HSE06 predicts that trigonal Al2Cu2Ni2ZrHf in No. 164 (superlattice, 2/2 stacking) has a theoretical band gap of 0.00 eV. r2SCAN predicts that TaRhCoCd in I-4m2 has a theoretical band gap of 0.00 eV. TPSS gives HfIr in P4/mmm a theoretical band gap of 0.00 eV. HSE06 predicts that orthorhombic CrHfZrSe in No. 51 (superlattice, 2/2 stacking) has a theoretical band gap of 0.00 eV. HSE06 gives trigonal Al3CuTiSc in No. 156 (superlattice, 1/1 stacking) a theoretical band gap of 0.00 eV. HSE06 gives Rh3Pt in I4/mmm a theoretical band gap of 0.00 eV. When Ag (Fm-3m) is measured, the band gap is 0 eV (a metal, no gap). r2SCAN-L predicts that 2H-Ag has a theoretical band gap of 0.00 eV. mBEEF gives tetragonal Ag4Y2AlLa in No. 123 (superlattice, 1/1 stacking) a theoretical band gap of 0.00 eV. r2SCAN+rVV10 predicts that trigonal BaAt2 in No. 164 has a theoretical band gap of 3.48 eV. revTPSS predicts that SnMoO4 in I41md has a theoretical band gap of 0.00 eV. HSE06 gives Zr3Ti3Sn2 in P-6m2 (1 + 1 superlattice) a theoretical band gap of 0.00 eV. PBE0 gives Ba2Ag2BiSb in P-3m1 (2 + 2 superlattice) (remark: doubtful: the k-mesh, or the interpolation on it, may be too coarse) a theoretical band gap of 1.13 eV. HSE06 gives LiAgP2 in Cc a theoretical band gap of 0.60 eV. HSE06 predicts that orthorhombic Zn4HgCdSe2Te4 in No. 21 (superlattice, 2/2 stacking) has a theoretical band gap of 0.32 eV. LDA+SOC predicts that trigonal Rb6TeSe5 in No. 157 has a theoretical band gap of 0.48 eV. Experiment gives Al (Fm-3m) a band gap of 0 eV (a metal, no gap). HSE06 predicts that hexagonal close-packed Al has a theoretical band gap of 0.00 eV. DD-r2SCANH gives Ca2Sn4Se3S3 in P2/c (2 + 2 superlattice) (remark: doubtful: differences from other cells or methods may come from unequal k-meshes, smearings or other settings) a theoretical band gap of 0.89 eV. r2SCAN gives orthorhombic CdMgBeSSe2 in No. 25 (superlattice, 1/1 stacking) a theoretical band gap of 2.27 eV. HSE06 predicts that cubic AsTe in No. 225 has a theoretical band gap of 0.00 eV. Experiment gives MoBaO4 (I41/a) an optical gap of 4.47 eV (scheelite, powder, ball-milled 30 min at 850 rpm, crystallite size 27 nm, UV-Vis absorption). rSCAN gives scheelite-type MoBaO4 in No. 88 a theoretical band gap of 4.43 eV. mBEEF predicts that tetragonal InAg3 in No. 139 has a theoretical band gap of 0.00 eV. DD-PBE0 predicts that orthorhombic AlScTe3 in No. 25 (superlattice, 2/2 stacking) has a theoretical band gap of 1.93 eV. MS0 gives cubic RhCoCr6 in No. 200 (superlattice, 1/1 stacking) a theoretical band gap of 0.00 eV. PBEsol+DMFT predicts that CrCo2In in Fm-3m has a theoretical band gap of 0.00 eV. Experimentally, SnZr3 (A15, Pm-3n) has a band gap of 0 eV (a metal, no gap). r2SCAN+rVV10 predicts that hexagonal SnZr3 in No. 194 has a theoretical band gap of 0.00 eV. r2SCAN+SOC gives trigonal Al2Pt2LaAg in No. 164 a theoretical band gap of 0.00 eV. HSE06 predicts that orthorhombic Mo2B3 in No. 63 has a theoretical band gap of 0.00 eV. HSE06 gives orthorhombic W4TaZrHf2Si4 in No. 39 (superlattice, 2/2 stacking) a theoretical band gap of 0.00 eV. GAM predicts that monoclinic ordered NbAl0.5Ga0.5 in No. 13 (superlattice, 2/2 stacking) has a theoretical band gap of 0.00 eV. BLYP predicts that cubic RuFeK2O6 in No. 225 (superlattice, 1/1 stacking) has a theoretical band gap of 0.00 eV. HSE06 gives trigonal Ba2H2O2BrCl in No. 156 (superlattice, 1/1 stacking) a theoretical band gap of 5.88 eV. r2SCAN gives monoclinic Ge2BiAsSe2 in No. 8 (superlattice, 1/1 stacking) a theoretical band gap of 0.00 eV.